Calculated properties

[vdW-DF-cx] YGe3 (Cmcm), pressurized to 4 GPa: electronic DOS in a window of about ±0.2 eV centered on the Fermi energy = 0.301 states/eV per atom
[PET-OMat-S (machine-learned potential)] Ti2Fe3Al (P4/mmm): average volume per atom = 12.5 Å^3/atom
[DFT (PBEsol)] Pd9CuSn2 (P4/mmm), +2% uniaxial deformation along [110]: average volume per atom = 15.2 Å^3/atom
[MACE-MPA-0 (machine-learned potential)] LuYAsSb (R3m): formation enthalpy = -1.28 eV per atom
[DFT (PBEsol)] Ni (R-3m): polycrystalline longitudinal sound velocity = 6.196 km/s, S-wave velocity of the polycrystalline material = 3.233 km/s, Debye temperature (elastic) = 493.4 K; vs expt.: Ni (Fm-3m): longitudinal speed of sound 6.04 km/s (polycrystal, 295 K), transverse speed of sound 3000 m/s (298 K), Debye temperature 477 K (compiled low-temperature limit)
[r2SCAN meta-GGA] Pd2AuTe6 (P-31c): ρ = 8.559 g/cm3, average nearest-neighbor distance = 2.738 angstrom, lattice parameter a = 7.125 angstrom, c lattice constant = 10.37 angstrom
[Stillinger-Weber (force field)] Zn5Hg2Se7 (R3m): average volume per atom = 24.2 Å^3/atom
[PET-OMAD-S (machine-learned potential)] ordered YSc0.5Ga0.5N2 (Cmmm): Voigt–Reuss–Hill shear modulus = 106.8 GPa, Young's modulus E in the Hill approximation = 264.0 GPa, ν (Hill average) = 0.236, polycrystalline longitudinal sound velocity = 7.344 km/s, S-wave velocity of the polycrystalline material = 4.319 km/s, Debye temperature (elastic) = 611.9 K
[r2SCAN meta-GGA] K2HfTaO6 (P4/mmm) (remark: without LO-TO splitting): maximum zone-center phonon frequency (no LO-TO splitting) = 816 1/cm
[PBEsol+DMFT] NiTa2Cl12 (P-1), -3.6% uniaxial strain along [100], other dimensions held: calculated energy band gap = 2.66 eV
[PBEsol+DMFT] Cr4GaTe4Se4 (F-43m), at the lattice parameters of Mo4GaTe4Se4: long-time d-shell moment in the paramagnet (maximum over sites) = 0.738 Bohr magnetons, largest equal-time local magnetic moment of any d shell = 2.150 Bohr magnetons, quasiparticle mass renormalization = 1.774
[PET-OMAD-S+D3(BJ) (machine-learned potential)] C10H6O6 (C2/c), pressurized to 1 GPa: average volume per atom = 9.1 Å^3/atom; vs expt.: C10H6O6 (C2/c) at ambient pressure: volume 10.47 Å³/atom (296 K, diffraction)